DFT results

Crystal	Symmetry	Case	Theory	Result	measured
BiNbO4	Cc	-	r²SCAN	modulus of rigidity (G) 19 GPa; Young modulus 48 GPa	-
Cu2MgO3	Pmmn	-	r²SCAN+U	stabilisation energy of spiral magnetic order with respect to the lowest-energy collinear order 0.0 meV per magnetic atom; share of the cost of twisting the spins removed by exchange frustration 0.00 %; canting angle from collinear alignment of the spin spiral's closest spins that rotate relative to each other 0.00 deg; twist rate of the spin spiral 0 ° per nm	-
ScMo2N3	#1	NM calculation	r²SCAN	atomic volume 11 Å³/atom	-
GeIr2O6	#58	-	r²SCAN	largest atomic magnetic moment 0.31 Bohr magnetons; magnetization 0.00 T; abs((N_↑ − N_↓)/(N_↑ + N_↓)) at E_F 0.00 %; min(E_non-FM) − E_FM -7 meV per magnetic atom	-
CrSi2 (chromium disilicide)	#139	(001) slab, NM calculation	r²SCAN	E_surf 2.6 J m-2	-
Li2AgF6	#136	-	r²SCAN	atomic volume 11 Å³/atom	-
rock-salt lithium fluoride	-	-	r²SCAN	ΔE_f -3.2 eV atom⁻¹	formation enthalpy -146.3 kcal/mol (rock-salt)
GeS2 (germanium disulphide)	#112	-	HSE06	ΔE_f -0.4 eV atom⁻¹	GeS2 (P21/c): formation enthalpy -125 kJ/mol (at 298 K, by fluorine bomb calorimetry)